Relaxed structures from a DFT study of Au on Ti's site in PbTiO3 (P4mm)

They can include metastable forms and reference structures, such as a clean host or a free molecule. Learned potentials proposed many of the starting structures, and made any amorphous part.

A periodic cell (AuO36Pb12Ti11, charge -1), relaxed in r2SCAN with forces of up to 0.18 eV/Å left:
60
Lattice="7.6846 -3.8423 4.4826 3.8423 7.6846 -4.4826 -3.8423 7.6846 4.4826" pbc="T T T"
O 3.856 5.75 -2.848
Ti 5.781 5.734 -2.348
O 1.948 1.932 -0.778
O 1.944 5.717 -0.655
O 5.736 5.767 -0.583
O 1.976 9.599 -0.599
Pb 11.477 3.797 0.02
Pb -0.026 3.865 0.046
O 5.727 9.574 0.05
Pb 0.004 11.556 0.049
Pb 7.708 3.838 0.082
Pb 3.841 3.891 0.067
Pb 0.029 7.665 0.073
Pb 3.948 7.791 0.105
Pb 7.585 7.774 0.125
Pb 3.937 11.424 0.108
O -0.065 1.925 1.639
O 9.596 3.847 1.649
O 0.021 5.767 1.648
O 0.015 9.6 1.58
O 1.906 -0.059 1.676
O 5.774 0.011 1.657
O 3.89 1.917 1.718
O 7.683 1.919 1.654
O 5.771 3.839 1.682
O 1.912 3.901 1.679
O 3.847 5.756 1.717
O 7.674 5.755 1.714
O 1.907 7.688 1.712
O 1.909 11.523 1.701
O 5.761 7.634 1.839
O 3.786 9.6 1.828
Au 1.907 1.92 1.899
Ti 5.777 1.922 2.126
Ti 9.628 1.917 2.069
Ti 1.933 5.795 2.149
Ti 9.581 5.776 2.125
Ti 5.762 9.612 2.086
Ti 5.754 5.731 2.197
Ti 1.883 9.613 2.165
O 5.788 -1.87 3.919
O 5.783 1.887 3.89
O -1.851 5.786 3.913
O 1.878 5.759 3.909
O 1.836 9.624 3.929
O 5.781 9.653 3.93
O 5.768 5.703 3.957
Pb 3.857 7.715 4.54
Pb 3.747 3.744 4.589
Pb -0.003 7.651 4.554
O 5.776 3.809 6.096
O 3.817 5.763 6.097
O 5.764 7.696 6.053
O 5.764 0.013 6.17
O 0.006 5.767 6.189
O 3.889 1.921 6.285
O 1.917 3.89 6.28
Ti 5.752 5.748 6.46
Ti 5.804 1.918 6.634
Ti 1.923 5.798 6.638

A periodic cell (AuO36Pb12Ti11, charge +1), relaxed in r2SCAN with forces of up to 0.19 eV/Å left:
60
Lattice="7.6846 -3.8423 4.4826 3.8423 7.6846 -4.4826 -3.8423 7.6846 4.4826" pbc="T T T"
O 3.833 5.737 -2.769
Ti 5.785 5.716 -2.374
O 5.789 5.756 -0.611
O 1.899 9.623 -0.589
O 1.923 5.801 -0.543
O 1.916 1.914 -0.402
Pb 3.932 3.944 0.042
Pb 3.873 7.744 0.046
Pb 3.89 11.467 0.046
Pb 11.433 3.75 0.073
Pb 7.686 3.85 0.117
Pb -0.03 7.721 0.149
Pb 7.635 7.737 0.051
Pb -0.018 11.483 0.154
O 1.917 -0.057 1.597
O -0.059 1.925 1.605
O 3.899 1.91 1.587
O 1.921 3.9 1.594
O 5.772 -0.02 1.706
Au 1.922 1.923 1.747
O 7.686 1.906 1.727
O 9.587 3.836 1.706
O 5.771 3.86 1.691
O -0.013 5.784 1.706
O 3.858 5.788 1.664
O 7.676 5.781 1.688
O 1.923 7.7 1.701
O 5.765 7.711 1.658
O 3.861 9.604 1.664
O 1.921 11.507 1.71
O -0.019 9.596 1.783
Ti 5.796 1.933 2.13
Ti 1.94 5.808 2.111
Ti 5.759 5.785 2.145
Ti 9.551 5.775 2.134
Ti 9.609 1.921 2.184
Ti 1.942 9.602 2.172
Ti 5.762 9.597 2.19
Ti -1.933 9.588 2.266
O 1.936 1.939 3.717
O 5.727 -1.951 3.914
O 5.762 1.943 3.893
O -1.946 5.722 3.923
O 1.956 5.772 3.877
O 5.773 5.794 3.904
O 1.988 9.603 3.927
O 5.767 9.584 3.95
Pb 7.583 0.1 4.543
Pb 0.104 7.58 4.531
Pb 3.821 3.82 4.579
Pb 3.873 7.644 4.643
O 0.016 5.735 6.144
O 5.742 0.017 6.156
O 3.821 1.929 6.163
O 1.923 3.816 6.16
O 5.75 3.864 6.248
O 3.863 5.743 6.246
O 5.751 7.65 6.273
Ti 1.92 5.744 6.642
Ti 5.745 1.914 6.65

A periodic cell (AuO36Pb12Ti11, charge -3), relaxed in r2SCAN with forces of up to 0.17 eV/Å left:
60
Lattice="7.6846 -3.8423 4.4826 3.8423 7.6846 -4.4826 -3.8423 7.6846 4.4826" pbc="T T T"
O 3.825 5.709 -2.854
Ti 5.754 5.759 -2.344
O 1.986 1.955 -0.691
O 1.948 5.822 -0.673
O 5.733 5.849 -0.564
O 1.882 9.584 -0.641
Pb 0.061 0.008 0.043
Pb 7.633 7.716 0.018
Pb 0.007 11.535 0.048
Pb 0.082 3.841 0.085
Pb 7.68 3.821 0.057
Pb 3.835 7.593 0.123
Pb 0.019 7.671 0.092
Pb 3.834 11.611 0.11
Pb 3.734 3.724 0.223
O -0.159 1.919 1.364
O 1.882 -0.184 1.525
O 7.699 1.917 1.634
O 9.599 3.833 1.619
O 1.906 4.041 1.552
O 0.028 9.618 1.621
O 3.841 9.585 1.645
O 5.823 0.004 1.721
O 4.007 1.928 1.66
O 5.829 3.856 1.727
O 0.01 5.804 1.669
O 7.682 5.758 1.653
O 1.908 7.693 1.685
O 1.92 11.513 1.669
O 3.864 5.768 1.818
O 5.793 7.647 1.761
Ti 9.625 1.929 2.054
Ti 9.551 5.772 2.068
Ti 1.946 9.612 2.106
Ti 5.788 9.605 2.083
Ti 5.776 1.927 2.179
Ti 1.909 5.779 2.195
Ti 5.767 5.751 2.177
Au 1.202 1.914 2.858
O 5.748 -1.929 3.891
O -1.805 5.686 3.901
O 5.845 5.762 3.943
O 2.003 9.616 3.86
O 5.682 9.588 3.89
O 5.733 1.944 3.965
O 1.878 5.7 3.972
O 2.359 1.907 4.478
Pb 3.802 3.769 4.546
Pb 3.83 7.711 4.571
Pb -0.111 7.8 4.701
O 5.751 7.682 6.092
O 5.773 0.015 6.165
O 5.798 3.846 6.16
O 1.913 3.866 6.239
O 3.856 5.755 6.171
O 0.01 5.774 6.25
O 3.903 1.957 6.417
Ti 5.774 5.755 6.519
Ti 5.795 1.905 6.624
Ti 1.93 5.776 6.623

A periodic cell (AuO36Pb12Ti11, charge -2, atomic moments summing to 0.9 μB), relaxed in r2SCAN with forces of up to 0.19 eV/Å left:
60
Lattice="7.6846 -3.8423 4.4826 3.8423 7.6846 -4.4826 -3.8423 7.6846 4.4826" pbc="T T T"
O 3.837 5.712 -2.869
Ti 5.741 5.762 -2.336
O 1.995 1.954 -0.687
O 1.981 5.818 -0.652
O 1.908 9.581 -0.659
O 5.705 5.813 -0.571
Pb 0.032 -0.005 0.026
Pb 7.656 7.734 0.028
Pb 0.007 11.527 0.041
Pb 7.678 3.815 0.061
Pb 0.064 3.853 0.07
Pb 0.019 7.677 0.083
Pb 3.725 3.713 0.233
Pb 3.832 7.584 0.157
Pb 3.841 11.618 0.15
O -0.159 1.919 1.33
O 1.859 -0.105 1.627
O 7.707 1.915 1.648
O 9.607 3.828 1.614
O 1.881 3.973 1.644
O 0.036 9.615 1.613
O 3.845 9.59 1.644
O 1.943 11.515 1.644
O 5.815 0.002 1.726
O 4.003 1.928 1.684
O 5.825 3.857 1.733
O 0.019 5.807 1.661
O 7.675 5.762 1.661
O 5.776 7.648 1.746
O 1.932 7.69 1.667
O 3.846 5.767 1.782
Ti 9.631 1.927 2.069
Ti 9.54 5.772 2.059
Ti 1.941 9.61 2.105
Ti 5.784 9.603 2.083
Ti 5.776 1.929 2.186
Ti 5.766 5.747 2.176
Ti 1.9 5.77 2.205
Au 1.234 1.903 2.771
O 5.74 -1.93 3.89
O -1.794 5.706 3.916
O 5.829 5.766 3.939
O 1.989 9.616 3.858
O 5.689 9.593 3.879
O 5.741 1.938 3.972
O 1.861 5.717 3.972
O 2.347 1.909 4.415
Pb 3.823 3.77 4.551
Pb 3.836 7.713 4.579
Pb -0.112 7.82 4.714
O 5.761 7.686 6.096
O 5.787 0.02 6.168
O 5.801 3.843 6.17
O 1.906 3.865 6.226
O -0.007 5.766 6.217
O 3.854 5.757 6.185
O 3.902 1.941 6.374
Ti 5.778 5.758 6.527
Ti 5.804 1.912 6.631
Ti 1.936 5.783 6.622

A periodic cell (AuO36Pb12Ti11, atomic moments summing to 0.9 μB), relaxed in r2SCAN with forces of up to 0.17 eV/Å left:
60
Lattice="7.6846 -3.8423 4.4826 3.8423 7.6846 -4.4826 -3.8423 7.6846 4.4826" pbc="T T T"
Pb 3.8 7.643 -4.414
O 3.844 5.742 -2.802
Ti 5.78 5.721 -2.347
O 1.916 1.91 -0.648
O 1.933 5.741 -0.589
O 5.764 5.75 -0.585
O 1.93 9.613 -0.59
Pb -0.049 3.881 0.073
Pb 3.869 3.893 0.079
Pb 7.69 3.853 0.11
Pb 0.002 7.69 0.098
Pb 3.909 7.759 0.084
Pb 7.618 7.755 0.089
Pb 0.003 11.519 0.096
Pb 3.908 11.46 0.083
O 1.911 -0.058 1.667
O 5.773 -0.006 1.682
O -0.058 1.921 1.658
O 3.894 1.911 1.675
O 7.687 1.911 1.688
O 5.771 3.847 1.693
O 9.59 3.838 1.684
O 1.917 3.897 1.669
O 0.004 5.778 1.677
O 3.852 5.774 1.693
O 7.673 5.767 1.695
O 1.919 7.696 1.695
O 5.764 7.681 1.725
O 0.005 9.6 1.665
O 3.833 9.604 1.723
O 1.918 11.515 1.699
Au 1.917 1.919 1.917
Ti 5.793 1.922 2.135
Ti 9.619 1.915 2.135
Ti 1.933 5.806 2.134
Ti 9.565 5.774 2.134
Ti 5.763 9.609 2.144
Ti 5.756 5.759 2.162
Ti 1.911 9.607 2.157
O 5.779 -1.92 3.913
O 5.779 1.906 3.896
O -1.903 5.781 3.906
O 1.911 5.778 3.895
O 5.775 5.767 3.922
O 1.906 9.611 3.919
O 5.779 9.624 3.911
O 1.916 1.915 4.151
Pb 3.781 3.784 4.567
Pb 0.03 7.634 4.558
Pb 3.85 7.674 4.583
O 5.76 3.831 6.139
O 3.829 5.755 6.144
O 5.757 7.684 6.141
O 5.752 0.013 6.168
O 3.847 1.926 6.2
O 1.919 3.847 6.2
O 0.008 5.749 6.173
Ti 5.775 1.921 6.628
Ti 5.749 5.747 6.564
Ti 1.921 5.772 6.634

A periodic cell (AuO69Pb23Ti22, charge -1), relaxed in r2SCAN:
115
Lattice="-11.5269 3.8423 0 0 -11.5269 4.4826 -3.8423 7.6846 8.9651" pbc="T T T"
Pb -0.03 -0.022 0.078
O -3.841 -1.92 1.673
O -9.613 -0.003 1.684
O -5.765 0.006 1.671
O -1.931 -0.003 1.679
O -11.528 1.91 1.686
O -7.689 1.913 1.676
O -3.851 1.921 1.692
O -9.61 3.784 1.688
Ti -9.617 -1.933 2.094
Ti -5.767 -1.918 2.095
Ti -1.916 -1.917 2.138
Ti -9.605 1.893 2.148
Ti -5.779 1.929 2.136
Ti -1.954 1.912 2.144
O -9.604 -5.76 3.718
O -5.789 -5.766 3.857
O -1.922 -5.776 3.887
O -9.608 -1.958 3.855
O -5.783 -1.937 3.859
O -1.93 -1.933 3.895
O -9.607 1.923 3.908
O -5.777 1.915 3.89
O -1.913 1.915 3.903
Pb -11.555 -3.825 4.541
Pb -7.664 -3.821 4.531
O -9.623 5.755 4.54
Pb -7.673 -7.708 4.557
Pb -3.848 -7.686 4.58
Pb -3.843 -3.836 4.576
Pb -11.54 0.026 4.59
Pb -7.674 0.018 4.574
Pb -3.831 -0.005 4.593
Pb -3.85 3.84 4.599
Pb -11.435 3.945 4.612
Pb -7.783 3.941 4.606
O -1.937 -7.69 6.145
O -9.607 -3.791 6.141
O -5.755 -3.843 6.146
O -11.53 -1.916 6.145
O -7.687 -1.917 6.136
O -3.847 -1.924 6.149
O -5.766 -0.002 6.148
O -5.754 -7.68 6.161
O -11.587 -5.758 6.155
O -7.631 -5.762 6.166
O -3.845 -5.761 6.161
O -1.933 -3.845 6.153
O -9.607 -0.016 6.162
O -11.527 1.901 6.19
O -7.696 1.902 6.168
O -3.865 1.917 6.155
O -13.471 3.846 6.191
O -5.76 3.849 6.181
O -13.467 7.68 6.17
O -9.608 3.793 6.31
O -11.585 5.763 6.313
O -7.637 5.767 6.296
Au -9.609 -5.764 6.398
Ti -5.747 -5.761 6.63
Ti -1.913 -5.772 6.609
Ti -9.606 -1.909 6.617
Ti -5.773 -1.922 6.607
Ti -1.915 -1.912 6.616
Ti -5.789 1.935 6.606
Ti -9.61 5.771 6.568
Ti -5.741 5.766 6.649
Ti -9.606 1.904 6.658
Ti -13.482 5.77 6.656
O -5.778 -5.767 8.388
O -13.449 -1.939 8.359
O -9.6 -1.945 8.375
O -5.784 -1.921 8.359
O -13.462 1.91 8.374
O -9.585 1.873 8.417
O -5.777 1.921 8.366
O -13.511 5.788 8.418
O -9.6 5.78 8.417
O -5.707 5.782 8.416
O -13.454 9.63 8.351
Pb -3.874 -3.852 9.043
Pb -11.525 -0.03 9.039
Pb -3.867 0.008 9.035
Pb -11.494 3.879 9.006
Pb -7.707 3.87 9.042
Pb -11.499 7.657 9.033
Pb -7.722 7.652 9.043
Pb -11.44 -3.942 9.087
Pb -7.784 -3.931 9.092
Pb -7.68 -0.011 9.071
Pb -3.854 3.847 9.066
O -3.837 -5.762 10.629
O -3.868 -1.919 10.569
O -13.454 -0.019 10.564
O -9.606 0.003 10.639
O -5.77 0.002 10.637
O -11.513 1.921 10.561
O -7.689 1.923 10.636
O -3.862 1.923 10.64
O -9.609 3.845 10.618
O -5.772 3.844 10.649
O -13.456 3.86 10.559
O -11.533 5.767 10.619
O -5.755 -3.851 10.651
O -11.52 -1.908 10.656
O -7.693 -1.914 10.66
O -9.61 -3.789 10.778
Ti -13.449 1.922 10.955
Ti -13.436 -1.928 11.072
Ti -9.608 -1.896 11.134
Ti -5.774 -1.935 11.076
Ti -9.617 1.923 11.058
Ti -5.779 1.927 11.089
O -5.746 -1.924 12.836
O -9.622 -1.865 12.902

A periodic cell (AuO69Pb23Ti22, charge +1), relaxed in r2SCAN with forces of up to 0.15 eV/Å left:
115
Lattice="-11.5269 3.8423 0 0 -11.5269 4.4826 -3.8423 7.6846 8.9651" pbc="T T T"
O -1.933 -0.003 1.647
O -11.531 1.905 1.639
O -9.611 3.79 1.574
O -3.843 -1.929 1.661
O -9.606 -0.014 1.667
O -5.762 0 1.668
O -7.682 1.91 1.652
O -3.852 1.916 1.67
Ti -9.604 -1.927 2.141
Ti -5.756 -1.917 2.113
Ti -1.923 -1.925 2.112
Ti -9.607 1.881 2.098
Ti -5.77 1.92 2.128
Ti -1.962 1.923 2.107
O -9.608 5.763 3.694
O -5.726 -5.765 3.889
O -1.924 -5.759 3.87
O -9.607 -1.895 3.895
O -5.76 -1.92 3.876
O -1.922 -1.927 3.868
O -9.607 1.916 3.852
O -5.768 1.918 3.882
O -1.922 1.918 3.86
O -9.605 -5.765 4.039
Pb -7.589 -7.775 4.507
Pb -11.62 -3.747 4.518
Pb -7.588 -3.742 4.524
Pb -11.502 3.874 4.516
Pb -7.716 3.874 4.517
Pb -3.839 -7.678 4.56
Pb -3.815 -3.816 4.569
Pb -11.535 0.043 4.568
Pb -7.669 0.036 4.576
Pb -3.833 0.006 4.573
Pb -3.838 3.846 4.572
O -5.747 -7.686 6.142
O -1.932 -7.672 6.148
O -11.58 -5.763 6.059
O -7.628 -5.766 6.069
O -9.605 -3.784 6.073
O -5.747 -3.827 6.148
O -11.525 -1.899 6.142
O -11.519 1.938 6.139
O -7.69 1.937 6.149
O -3.836 1.931 6.149
O -13.436 3.852 6.132
O -9.605 3.867 6.116
O -5.766 3.851 6.129
O -11.509 5.767 6.112
O -7.705 5.769 6.113
O -13.437 7.678 6.134
Au -9.603 -5.76 6.215
O -3.828 -5.75 6.157
O -1.917 -3.827 6.154
O -7.673 -1.9 6.154
O -3.83 -1.902 6.155
O -9.605 0.022 6.157
O -5.756 0.012 6.152
Ti -5.716 -5.751 6.596
Ti -1.908 -5.741 6.616
Ti -9.598 -1.87 6.599
Ti -5.744 -1.903 6.617
Ti -1.906 -1.9 6.609
Ti -9.608 1.948 6.603
Ti -5.765 1.935 6.596
Ti -13.439 5.76 6.592
Ti -9.611 5.766 6.63
Ti -5.773 5.762 6.573
O -5.776 5.762 8.336
O -5.754 -5.752 8.351
O -13.441 -1.893 8.372
O -9.609 -1.904 8.353
O -5.736 -1.906 8.374
O -13.435 1.94 8.369
O -9.623 1.946 8.362
O -5.758 1.931 8.357
O -13.433 5.749 8.352
O -9.614 5.761 8.385
O -13.438 9.565 8.35
Pb -11.496 -3.87 8.997
Pb -7.707 -3.864 8.998
Pb -7.681 0.005 9.046
Pb -7.687 3.836 9.049
Pb -3.848 3.814 9.032
Pb -3.936 7.592 8.982
Pb -11.53 7.66 9.042
Pb -7.702 7.682 9.043
Pb -3.828 -3.824 9.073
Pb -11.538 0.014 9.072
Pb -3.831 -0.009 9.069
Pb -11.543 3.828 9.078
O -3.839 -5.757 10.632
O -9.607 -3.858 10.594
O -5.765 -3.841 10.619
O -11.523 -1.919 10.618
O -7.691 -1.923 10.607
O -9.608 0.003 10.634
O -5.763 0 10.632
O -7.685 1.92 10.625
O -3.837 1.915 10.639
O -9.611 3.838 10.646
O -5.766 3.839 10.62
O -11.53 5.759 10.649
O -3.821 -1.922 10.696
O -13.444 0.024 10.695
O -11.55 1.924 10.702
O -13.448 3.817 10.702
Ti -13.438 -1.938 11.075
Ti -9.604 -1.93 11.055
Ti -5.78 -1.925 11.075
Ti -9.6 1.922 11.098
Ti -5.767 1.928 11.072
Ti -13.451 1.918 11.193
O -9.605 -1.934 12.819
O -5.807 -1.925 12.834

A periodic cell (AuO69Pb23Ti22, charge -3), relaxed in r2SCAN:
115
Lattice="-11.5269 3.8423 0 0 -11.5269 4.4826 -3.8423 7.6846 8.9651" pbc="T T T"
Pb -11.457 3.849 0.097
O -9.598 -0.028 1.617
O -3.852 1.888 1.639
O -9.632 3.635 1.567
O -3.85 -1.947 1.654
O -5.74 -0.017 1.659
O -1.933 -0.027 1.695
O -11.55 1.833 1.716
O -7.663 1.864 1.737
Ti -9.602 -1.908 2.098
Ti -5.766 -1.924 2.121
Ti -1.921 -1.93 2.116
Ti -9.61 1.883 2.148
Ti -5.769 1.913 2.139
Ti -1.987 1.915 2.116
O -9.585 -5.744 3.801
O -9.608 -1.839 3.847
O -5.715 -5.767 3.856
O -1.958 -5.741 3.885
O -5.75 -1.903 3.877
O -1.94 -1.937 3.883
O -5.715 1.873 3.9
O -1.981 1.904 3.888
O -9.624 1.951 3.933
Pb -7.735 3.876 4.539
O -9.161 5.753 4.49
Pb -3.872 -7.67 4.586
Pb -11.461 -3.848 4.576
Pb -3.886 -3.843 4.596
Pb -11.551 -0.001 4.596
Pb -7.684 -0.014 4.595
Pb -3.848 -0.003 4.58
Pb -11.563 3.774 4.621
Pb -3.87 3.832 4.6
Pb -7.792 -7.571 4.709
Pb -7.79 -3.954 4.702
O -11.707 -5.76 5.883
O -9.637 -3.639 6.034
O -7.528 -5.764 6.148
O -9.616 0.019 6.127
O -11.545 5.755 6.145
O -5.711 -7.704 6.237
O -1.952 -7.672 6.197
O -3.842 -5.752 6.151
O -5.727 -3.82 6.234
O -1.974 -3.832 6.17
O -7.67 -1.861 6.219
O -3.847 -1.903 6.169
O -11.57 -1.85 6.181
O -5.738 0.006 6.155
O -11.553 1.875 6.234
O -7.683 1.889 6.201
O -3.841 1.919 6.169
O -13.468 3.826 6.205
O -9.622 3.797 6.239
O -5.748 3.835 6.198
O -13.469 7.68 6.166
O -7.633 5.777 6.435
Ti -1.94 -5.764 6.624
Ti -9.622 -1.892 6.628
Ti -5.768 -1.914 6.639
Ti -9.604 1.911 6.635
Ti -5.775 1.92 6.62
Ti -13.446 5.757 6.612
Ti -9.592 5.764 6.568
Ti -5.763 -5.764 6.676
Ti -1.947 -1.936 6.655
Ti -5.758 5.754 6.678
Au -10.333 -5.769 7.365
O -9.644 -1.956 8.409
O -13.47 -1.915 8.389
O -5.733 -1.879 8.398
O -13.487 1.9 8.417
O -9.601 1.883 8.399
O -5.769 1.9 8.378
O -9.66 5.75 8.376
O -5.695 5.73 8.444
O -13.43 5.764 8.368
O -13.469 9.537 8.357
O -5.812 -5.764 8.463
Pb -7.727 -3.909 9.028
Pb -11.494 3.88 9.034
Pb -7.7 3.857 9.036
Pb -7.689 7.649 9.029
Pb -11.495 7.697 9.039
Pb -3.887 -3.857 9.091
Pb -11.548 -3.787 9.095
Pb -11.526 -0.012 9.074
Pb -7.691 -0.023 9.064
Pb -3.866 0.004 9.068
Pb -3.85 3.848 9.058
O -3.84 -5.768 10.646
O -3.858 -1.899 10.635
O -13.474 0.001 10.631
O -9.607 0.002 10.632
O -5.777 0.006 10.636
O -11.523 1.917 10.605
O -7.693 1.91 10.612
O -3.856 1.921 10.641
O -9.608 3.838 10.619
O -5.8 3.82 10.628
O -13.444 3.856 10.605
O -11.519 5.764 10.622
O -9.636 -3.804 10.727
O -5.747 -3.846 10.684
O -11.538 -1.88 10.688
O -7.701 -1.901 10.657
Ti -13.448 1.933 11.018
Ti -13.456 -1.924 11.095
Ti -9.607 -1.908 11.132
Ti -5.794 -1.929 11.092
Ti -9.607 1.919 11.071
Ti -5.779 1.924 11.093
O -5.845 -1.916 12.836
O -9.585 -1.912 12.89

A periodic cell (AuO69Pb23Ti22, charge -2, atomic moments summing to 0.9 μB), relaxed in r2SCAN:
115
Lattice="-11.5269 3.8423 0 0 -11.5269 4.4826 -3.8423 7.6846 8.9651" pbc="T T T"
Pb -11.487 3.833 0.075
O -3.869 1.888 1.644
O -3.857 -1.937 1.671
O -9.604 -0.019 1.66
O -5.764 -0.01 1.671
O -1.939 -0.026 1.672
O -11.549 1.851 1.703
O -9.672 3.719 1.671
O -7.691 1.901 1.752
Ti -9.603 -1.911 2.129
Ti -5.773 -1.924 2.141
Ti -1.925 -1.92 2.122
Ti -5.785 1.919 2.148
Ti -2.007 1.915 2.098
Ti -9.627 1.9 2.178
O -9.579 -5.743 3.812
O -5.733 -5.76 3.869
O -1.96 -5.743 3.891
O -9.608 -1.88 3.883
O -5.762 -1.906 3.896
O -1.917 -1.908 3.889
O -9.654 1.931 3.948
O -5.724 1.877 3.907
O -1.965 1.905 3.863
O -9.169 5.759 4.417
Pb -3.887 -7.665 4.583
Pb -11.488 -3.838 4.556
Pb -3.885 -3.843 4.604
Pb -11.552 -0.006 4.597
Pb -7.687 -0.027 4.614
Pb -3.855 -0.001 4.575
Pb -3.863 3.831 4.598
Pb -7.711 3.889 4.552
Pb -7.805 -7.554 4.739
Pb -7.799 -3.962 4.731
Pb -11.552 3.774 4.655
O -11.713 -5.766 5.85
O -9.673 -3.719 6.132
O -11.536 5.757 6.146
O -5.714 -7.699 6.242
O -1.954 -7.676 6.175
O -7.528 -5.757 6.18
O -3.836 -5.751 6.158
O -5.715 -3.819 6.242
O -1.961 -3.832 6.183
O -11.565 -1.867 6.171
O -7.688 -1.89 6.236
O -3.842 -1.889 6.174
O -9.626 0.009 6.153
O -5.752 0.002 6.163
O -11.55 1.904 6.2
O -7.684 1.891 6.209
O -3.835 1.914 6.171
O -13.44 3.833 6.174
O -9.62 3.804 6.231
O -5.743 3.832 6.2
O -13.44 7.681 6.151
O -7.637 5.766 6.38
Ti -1.933 -5.776 6.624
Ti -9.633 -1.91 6.647
Ti -5.769 -1.916 6.647
Ti -1.95 -1.939 6.649
Ti -9.597 1.908 6.636
Ti -5.774 1.918 6.626
Ti -13.445 5.758 6.613
Ti -9.59 5.763 6.573
Ti -5.753 -5.763 6.689
Ti -5.754 5.751 6.669
Au -10.295 -5.774 7.267
O -13.443 -1.948 8.39
O -9.672 -1.945 8.416
O -5.729 -1.882 8.405
O -13.481 1.911 8.409
O -9.609 1.89 8.399
O -5.768 1.903 8.384
O -5.713 5.731 8.434
O -13.429 5.768 8.367
O -9.654 5.757 8.367
O -13.456 9.571 8.371
O -5.794 -5.766 8.475
Pb -7.711 -3.909 9.032
Pb -11.503 3.881 9.046
Pb -7.71 7.652 9.035
Pb -11.535 -3.789 9.131
Pb -3.878 -3.85 9.094
Pb -11.527 -0.002 9.067
Pb -7.69 -0.011 9.075
Pb -3.865 0.009 9.075
Pb -3.85 3.843 9.075
Pb -7.701 3.856 9.052
Pb -11.514 7.705 9.064
O -3.855 -1.903 10.641
O -13.46 -0.003 10.636
O -9.62 0.003 10.643
O -5.776 0.008 10.642
O -11.525 1.924 10.609
O -7.698 1.911 10.623
O -9.612 3.844 10.63
O -5.798 3.828 10.638
O -13.448 3.861 10.617
O -11.527 5.766 10.637
O -3.829 -5.777 10.656
O -9.628 -3.81 10.716
O -5.741 -3.849 10.686
O -11.537 -1.912 10.654
O -7.702 -1.901 10.663
O -3.853 1.924 10.658
Ti -13.446 1.938 11.03
Ti -13.454 -1.912 11.103
Ti -9.604 -1.904 11.132
Ti -5.793 -1.927 11.095
Ti -9.616 1.924 11.083
Ti -5.782 1.927 11.099
O -5.843 -1.919 12.84
O -9.606 -1.907 12.888

A periodic cell (AuO69Pb23Ti22, atomic moments summing to 0.9 μB), relaxed in r2SCAN with forces of up to 0.11 eV/Å left:
115
Lattice="-11.5269 3.8423 0 0 -11.5269 4.4826 -3.8423 7.6846 8.9651" pbc="T T T"
Pb -0.037 -0.039 0.057
O -3.845 -1.925 1.674
O -9.61 -0.01 1.676
O -5.764 0 1.674
O -1.93 -0.004 1.669
O -11.532 1.908 1.669
O -7.69 1.914 1.672
O -3.85 1.918 1.681
O -9.611 3.786 1.659
Ti -9.608 -1.932 2.122
Ti -5.763 -1.92 2.12
Ti -1.924 -1.923 2.13
Ti -9.61 1.886 2.135
Ti -5.772 1.922 2.136
Ti -1.954 1.917 2.138
O -9.608 -5.771 3.819
O -5.765 -5.767 3.882
O -1.918 -5.774 3.886
O -9.605 -1.935 3.881
O -5.77 -1.931 3.882
O -1.927 -1.933 3.887
O -9.608 1.905 3.89
O -5.766 1.915 3.889
O -1.929 1.917 3.892
O -9.612 5.761 4.152
Pb -7.653 -7.721 4.544
Pb -11.566 -3.808 4.54
Pb -7.645 -3.799 4.545
Pb -3.843 -7.684 4.57
Pb -3.835 -3.837 4.579
Pb -11.532 0.016 4.58
Pb -7.675 0.016 4.579
Pb -3.839 -0.003 4.589
Pb -3.844 3.843 4.59
Pb -11.479 3.899 4.567
Pb -7.735 3.899 4.565
O -1.929 -7.688 6.149
O -11.582 -5.764 6.136
O -7.63 -5.766 6.148
O -9.603 -3.791 6.14
O -11.525 -1.916 6.149
O -5.753 -7.685 6.152
O -3.835 -5.761 6.158
O -5.754 -3.839 6.154
O -1.922 -3.839 6.155
O -7.684 -1.913 6.152
O -3.84 -1.916 6.155
O -9.606 0.003 6.164
O -5.764 0.006 6.157
O -11.523 1.919 6.162
O -7.691 1.919 6.159
O -3.851 1.925 6.16
O -13.454 3.848 6.161
O -9.605 3.838 6.197
O -5.765 3.85 6.162
O -11.536 5.764 6.199
O -7.679 5.766 6.194
O -13.451 7.679 6.158
Au -9.607 -5.765 6.394
Ti -5.73 -5.76 6.621
Ti -1.911 -5.761 6.612
Ti -9.603 -1.89 6.618
Ti -5.761 -1.914 6.612
Ti -1.913 -1.912 6.61
Ti -9.606 1.923 6.625
Ti -5.775 1.932 6.608
Ti -13.46 5.764 6.62
Ti -9.608 5.766 6.62
Ti -5.756 5.765 6.613
O -5.752 -5.764 8.376
O -13.448 -1.92 8.365
O -9.605 -1.912 8.374
O -5.761 -1.912 8.366
O -13.445 1.927 8.369
O -9.602 1.913 8.383
O -5.771 1.929 8.369
O -13.461 5.768 8.381
O -9.607 5.769 8.386
O -5.747 5.771 8.376
O -13.441 9.604 8.357
Pb -11.48 -3.896 9.047
Pb -7.735 -3.891 9.047
Pb -3.852 0.005 9.048
Pb -3.85 -3.84 9.053
Pb -11.526 -0.009 9.054
Pb -7.681 -0.002 9.065
Pb -11.526 3.84 9.051
Pb -7.684 3.841 9.061
Pb -3.85 3.836 9.054
Pb -11.53 7.676 9.054
Pb -7.693 7.682 9.058
O -3.839 -5.762 10.638
O -5.761 -3.848 10.636
O -11.519 -1.916 10.64
O -7.69 -1.921 10.637
O -3.852 -1.922 10.611
O -13.446 -0.009 10.611
O -9.604 0.002 10.645
O -5.766 0 10.639
O -11.522 1.921 10.619
O -7.686 1.922 10.64
O -3.848 1.92 10.641
O -13.452 3.844 10.615
O -9.608 3.842 10.64
O -5.768 3.839 10.642
O -11.529 5.761 10.638
O -9.607 -3.835 10.677
Ti -13.45 1.915 11.038
Ti -13.438 -1.93 11.077
Ti -9.605 -1.915 11.096
Ti -5.772 -1.93 11.078
Ti -9.608 1.922 11.085
Ti -5.768 1.922 11.09
O -5.766 -1.928 12.839
O -9.614 -1.905 12.86
